DFT results

We ran r²SCAN on RbHgF₃ [No. 11] (remark: without LO-TO splitting) and found that its maximum zone-center phonon frequency (no LO-TO splitting) is 557 cm^-1.
When ZrNBr [Pmmn] is calculated with r²SCAN+rVV10 (remark: without LO-TO splitting), the maximum zone-center phonon frequency (no LO-TO splitting) is 656 cm^-1.
When Li2CO3 (C2/c) is measured, the highest zone-centre phonon is 1468 cm⁻¹ (powder, ATR infrared spectroscopy). When zabuyelite (Li2CO3) [C2/c] is calculated with r²SCAN (remark: without LO-TO splitting), the maximum zone-center phonon frequency (no LO-TO splitting) is 1489 cm^-1.
We ran r²SCAN+rVV10 on NaTl₃Th₂Te₆ [No. 12] (remark: without LO-TO splitting) and found that its maximum zone-center phonon frequency (no LO-TO splitting) is 146 cm^-1.
We ran r²SCAN on NaNbS₂ [No. 194] (remark: without LO-TO splitting) and found that its maximum zone-center phonon frequency (no LO-TO splitting) is 414 cm^-1.
When RhReAs₂Te₂ [No. 18] is calculated with r²SCAN+rVV10 (remark: without LO-TO splitting), the maximum zone-center phonon frequency (no LO-TO splitting) is 284 cm^-1.
When LiAcSbH [P3m1] is calculated with HSE06 (remark: without LO-TO splitting), the maximum zone-center phonon frequency (no LO-TO splitting) is 754 cm^-1.
We ran r²SCAN+rVV10 on β-Ag₂CdI₄ [No. 121] (remark: without LO-TO splitting) and found that its maximum zone-center phonon frequency (no LO-TO splitting) is 145 cm^-1.